Calculated properties

formula & space group & system & functional & remark & cell volume per atom [Å³ per atom] & experiment \\
\hline
t-ZrO$_{2}$ & - & at 5 GPa & PBE & - & 11 & ZrO2 (P42/nmc) at ambient pressure: volume = 11.13 Å³/atom (diffraction) \\
trigonal bismuth nickel oxide Bi$_{3}$NiO$_{6}$ & P31c & - & PBE+U & - & 16 & - \\
TaRuIrCo & Pmmm & - & PBE & - & 14 & - \\
monoclinic Pt-Pd-Mn compound PtPdMn$_{2}$ & C2/m & - & SevenNet-0 (machine-learned potential) & not the ground state & 14 & - \\
tetragonal Nb-Mo-Co compound Nb$_{3}$MoCo$_{8}$ & P-4m2 & at 3 GPa & r2SCAN & doubtful & 13 & - \\
SnSb & P4/mmm & +1.5% uniaxial strain along [110] & r2SCAN & - & 29 & unstrained SnSb (Fm-3m): volume = 28.79 Å³/atom (diffraction) \\
monoclinic Hf$_{5}$N$_{5}$O$_{2}$ & C2/m & -0.8% biaxial strain in the (001) plane & PET-OMat-S (machine-learned potential) & - & 12 & - \\
IrO2 & P42/mnm & -0.75% biaxial strain in the (001) plane & PET-OMat-S (machine-learned potential) & - & 11 & unstrained IrO2 (P42/mnm): volume = 10.68 Å³/atom (diffraction) \\
Hf2TiSe6 & Immm & - & PBE & - & 23 & - \\
NbHfO4 & No. 115 & -1.5% uniaxial strain along [100] & MACE-MPA-0 (machine-learned potential) & - & 11 & - \\
TiO2-II & Pbcn & +0.5% biaxial strain in the (010) plane & Buckingham (force field) & - & 10 & unstrained TiO2 (P42/mnm): volume = 10.38 Å³/atom (diffraction) \\
W3MoO12 & I4mm & at 6 GPa & PET-MAD-S 1.6 (machine-learned potential) & - & 13 & - \\